compound & symmetry & case & functional & remark & result & experimental value \\
\hline
MgPb7SSe7 & P3m1 & - & PET-MAD-S 1.6 (machine-learned potential) & - & enthalpy of formation -0.63 eV/atom & - \\
YbNi4Zn & F-43m & lattice fixed to that of YbNi4Au & DFT-r2SCAN & doubtful & density of states within about 0.2 eV of the Fermi energy 0.873 states/eV per atom; near-EF spin polarization -58.58 % & - \\
Li2YSbTe2Se2 & P2/m & - & DFT-r2SCAN & - & one-third of the trace of the high-frequency dielectric tensor 9.495; mean long-wavelength refractive index 3.081 & - \\
TiNiGa & I4mm & - & MACE-MPA-0 (machine-learned potential) & - & cell volume per atom 14.0 Å3/atom & TiNiGa (P-62m): volume = 14.08 Å³/atom (diffraction) \\
ordered Sr0.5Ca0.5S0.5Se0.5 & R3m & - & AFQMC & - & crystal binding energy relative to isolated atoms 4.648 eV/atom & - \\
ordered Ga0.25Al0.75As0.75Sb0.25 & P3m1 & biaxially strained by +2.4% in the (0001) plane, cell otherwise fixed & PET-MAD-S 1.6 (machine-learned potential) & - & lowest q = 0 optical phonon frequency ν_opt (minus sign if imaginary) 48.76 1/cm & - \\
Ti2Cd & I4/mmm & - & PBEsol+DMFT & - & calculated VBM–CBM gap 0.00 eV & - \\
RbPbSbBr2Cl4 & C2 & - & vdW-DF3-opt1 & - & enthalpy of formation -1.33 eV/atom & - \\